First-principles data

formula	space group	system	functional	average volume per atom [Å³/atom]	experimental value
ordered LiTa0.5Nb0.5O3	R3, No. 146	ε_biax = +1.6% in the (0001) plane	LAK	11.1	-
tetragonal YOCl	P4/nmm	-	SevenNet-0 (machine-learned potential)	17.4	volume 16.75 Å³/atom (diffraction)
ordered Ga0.5Al0.5P	P3m1, No. 156	-	GGA-PBEsol	20.2	-
Hf2N2Se	P-3m1, No. 164	-	GGA-PBEsol	14.6	-
ordered PbGe0.5Si2.5	Cm, No. 8	-	MACE-MPA-0 (machine-learned potential)	25.3	-
I6PbTl4	Pbam, No. 55	-	GGA-PBE	42.7	volume 39.36 Å³/atom (diffraction)
Ni	Fm-3m	-	CHGNet 0.3.0 (machine-learned potential)	10.8	volume 10.94 Å³/atom (293 K, diffraction)
Ca3SiS	P3m1	-	GGA-PBEsol	27.3	-
InN4Sc2Y	I-4m2, No. 119	ε_biax = +2.4% in the (110) plane	GGA-PBE	13.2	-
Li2O2Pd	Immm, No. 71	ε_biax = +3% in the (100) plane	RPBE	11.7	unstrained Li2O2Pd (Immm): volume 10.41 Å³/atom (diffraction)
rock-salt CaTe	Fm-3m	-	MS2	32.4	volume 31.93 Å³/atom (diffraction)
Co2SiO4	Fd-3m	+1.5% biaxial strain in the (001) plane	GGA-PBE	9.9	unstrained Co2SiO4 (Pnma): volume 10.56 Å³/atom (300 K, diffraction)
BaSrV2S6	P-6m2	-	GGA-PBE	21.8	-
O5PbS2	P2_1/c, No. 14	ε_biax = +1% in the (001) plane	PET-OMat-S (machine-learned potential)	17.6	-
cadmium diarsenide	I4_122, No. 98	ε_biax = +2% in the (001) plane	CHGNet 0.3.0 (machine-learned potential)	26.6	-
lead disulfide	I4/mcm, No. 140	ε_biax = -1% in the (100) plane	r2SCAN meta-GGA	23.6	-